Zr2VC2N (P-3m1) / DFT (r2SCAN) / mean atomic volume 11.3 Å³ per atom
Cd2MnS3 (P63mc) / WC (remark: not the ground state) / largest on-site spin moment 4.537 μ_B
Cu3AsSe4 (I-42m), +1.6% uniaxial strain along [001] / DFT (r2SCAN) / lattice constant a 5.532 angstrom / lattice parameter c 11.23 angstrom / crystallographic density Dx 5.618 g/cm^3 / average distance from each atom to its closest neighbor 2.396 angstrom / min. Cu–1NN distance 2.384 angstrom / maximum first-shell Cu–neighbour separation r_max 2.404 angstrom [experiment: unstrained Cu3AsSe4 (I-42m): density = 5.61 g/cm³; unstrained Cu3AsSe4 (tetragonal, sphalerite-like, I-42m): a = 5.57, c = 10.957 Å]
NaSeO4 (P-1) / DFT (PBEsol) / G_VRH 13.62 GPa / Hill-averaged Young's modulus 35.14 GPa / isotropic Poisson ratio (VRH) 0.290 / longitudinal wave speed cL in a polycrystal 3.798 km s⁻¹ / polycrystalline transverse sound velocity 2.067 km s⁻¹
LaH2Br (R-3m), at 4.5 GPa / DFT-LDA / lowest zone-centre optic mode frequency (negative when imaginary) 49.31 1/cm
cesium copper carbide CsCuC2 (P42/mmc) / DFT (PBEsol) / mean atomic volume 27.2 Å³ per atom
V-W-Pd compound VWPd2 (Cmmm) / SevenNet-0 (machine-learned potential) / mean atomic volume 15.0 Å³ per atom
barium cadmium silver silicide BaCd2AgSi (I4mm) / DFT (PBEsol) / enthalpy of formation -0.29 eV per atom
InGa3Te2Se2 (R3m), -0.5% biaxial strain in the (0001) plane / r²SCAN+D4 / ΔE vs. the undeformed cell 0.429 meV per atom / mean in-plane stress σ∥ (positive = tensile) -0.485 GPa
CuSiBiS (R3m) / DFT (PBEsol) (remark: without LO-TO splitting) / ω_max(Γ) 508 1/cm
Ta-Ru-Cu compound TaRuCu2 (I4/mmm) / DFT (r2SCAN) / mean atomic volume 13.5 Å³ per atom
K3BrCl2F6 (C2/m) / DFT (PBEsol) / enthalpy of formation -1.77 eV per atom
Co2Pt8ZnCd (I4/mmm) / DFT (r2SCAN) (remark: without LO-TO splitting) / ω_max(Γ) 249 1/cm
HfV2S3Se3 (P3m1), on the lattice of HfSn2S3Se3 / HSE06+D3(BJ) / mean density of states in a window of roughly ±0.2 eV centred on EF 0.364 states/eV per atom / degree of spin polarisation around EF 74.91 % / largest on-site spin moment 1.736 μ_B
gold indium sulfide AuInS2 (P-4m2) / HSEsol / calculated E_gap 0.19 eV
zirconium vanadium arsenide ZrVAs2 (P63mc) / SevenNet-l3i5 (machine-learned potential) (remark: not the ground state; without LO-TO splitting) / ω_max(Γ) 213 1/cm
Ti-Pd-Zn-In compound TiPdZnIn (F-43m) / PET-OMat-S (machine-learned potential) / incompressibility 114 GPa
Mn-Co compound MnCo (Pmma), at 2 GPa / DFT (r2SCAN) / mean atomic volume 10.0 Å³ per atom
manganese zinc nitride MnZn3N (P4/mmm) / DFT-LDA / net spin moment 0.54 μ_B/atom
ScAgTe2 (R3m) / rev-vdW-DF2 / energy per atom referenced to the P-3m1 structure 10.18 meV per atom
magnesium boron nitride (P63/mmc) / hybrid DFT (HSE06) / mean atomic volume 12.4 Å³ per atom [experiment: volume = 12.46 Å³/atom (diffraction)]
ZnB2O4 (Cccm) / hybrid DFT (HSE06) / calculated E_gap 5.47 eV
calcium stannate (Cmcm), +2% uniaxial strain along [100] / r²SCAN+D3(BJ)-ATM / static relative permittivity 12.7 [experiment: unstrained CaSnO3 (Pnma): static permittivity = 14 (ceramic)]
barium lanthanum ruthenium oxide Ba2LaRuO6 (R-3), +0.75% biaxial strain in the (0001) plane / DFT (r2SCAN) (remark: not the ground state) / net spin moment 0.30 μ_B/atom
germania (Pna21) / DFT (r2SCAN) (remark: without LO-TO splitting) / ω_max(Γ) 945 1/cm [experiment: GeO2 (rutile-type, P42/mnm): highest zone-centre phonon = 873 cm⁻¹ (300 K, micro-Raman spectroscopy)]
copper(III) oxide (Fdd2) / hybrid DFT (HSE06) / calculated lowest direct bandgap 1.676 eV
BaSrPb2Sb2O (Imm2) / SevenNet-0 (machine-learned potential) (remark: doubtful: the cell and its end members may not have kept one structure) / ΔE_mix vs. I4mm BaSr3Sb2O and I4mm BaPb3Sb2O -56.61 meV per atom
Mg3ZnO4 (P-6m2) / DFT-LDA / mean atomic volume 10.7 Å³ per atom
Au2AgGa (R-3m) / BEEF-vdW / calculated E_gap 0.00 eV
half-Heusler titanium cobalt antimonide, +0.8% biaxial strain in the (001) plane / PET-OMAD-S (machine-learned potential) / mean atomic volume 16.6 Å³ per atom
B2NP (Pmc21) / GAM (remark: doubtful) / average ε∞ 8.406 / orientationally averaged refractive index in the long-wavelength limit 2.899
Cd2Hg2S3Te (Pc) / Stillinger-Weber (force field) / polycrystalline transverse sound velocity 2.036 km s⁻¹ / Debye temperature from elastic wave velocities 225.8 K